When the (0001) surface of alpha-Ga2O3 [R-3c] (11.2 Å film) is calculated with r2SCAN+D3(BJ), the E_vac − E_VBM is 7.01 eV.
We ran PBE+D3(BJ) on the (110) surface plane of B3 AlP (7.8 Å thick) and found that its E_vac − E_VBM is 5.61 eV.
Measurements on the (110) surface of GaP (F-43m) find an ionisation energy of 5.95 eV ((110) face). When the (110) surface plane of 3C-GaP (3.8 Å thick) is calculated with rSCAN, the E_vac − E_VBM is 5.95 eV.
We ran HSE06 hybrid DFT on a sheet of SnScSbTe4 and found that its E_vac − E_VBM is 5.21 eV.
We ran HSE06 hybrid DFT on the (001) surface of pyrite-type RuS2 [Pa-3] (11.2 Å film) and found that its E_vac − E_VBM is 5.74 eV.
When an ultrathin sheet of InTe is calculated with DFT (PBE), the E_vac − E_VBM is 5.42 eV.
In the lab, ZnSe (F-43m) shows an ionisation energy of 6.82 eV (vacuum-cleaved surface). We ran DFT-LDA on a sheet of ZnSe [P4/nmm] (1 layer) and found that its E_vac − E_VBM is 6.11 eV.
We ran DFT (PBEsol) on the (001) surface of wolframite-type ScTaO4 [P2/c] (7.7 Å film) and found that its E_vac − E_VBM is 6.53 eV.
When the (11-20) surface plane of Mg3P2 [P-3m1] (12.4 Å thick) is calculated with PBE+D3, the E_vac − E_VBM is 4.29 eV.
When the (10-10) surface of 4H-SiC [P63mc] (5.3 Å film, hydrogen-capped) is calculated with PBE+D3(BJ), the E_vac − E_VBM is 4.98 eV.
When a sheet of ZrSe3 is calculated with DFT (PBEsol), the E_vac − E_VBM is 5.28 eV.
When a sheet of SnGeS2Se2 [Pm] (2 layers) is calculated with r2SCAN+rVV10 (remark: doubtful), the E_vac − E_VBM is 5.96 eV.
When the (11-20) surface plane of InGa4Sb5 [R3m] (6.6 Å thick) is calculated with RPBE, the E_vac − E_VBM is 4.37 eV.
When the (010) surface of YCN [C2/m] (3.7 Å film) is calculated with r2SCAN meta-GGA, the E_vac − E_VBM is 4.31 eV.
We ran DFT (PBEsol) on the (11-20) surface plane of MgCdZnO3 [P3m1] (10.1 Å thick) and found that its E_vac − E_VBM is 5.52 eV.
When a (110) film of SnSeS (about 8 Å thick ({100} on the underlying cubic axes)) is calculated with DFT (PBEsol), the E_vac − E_VBM is 5.82 eV.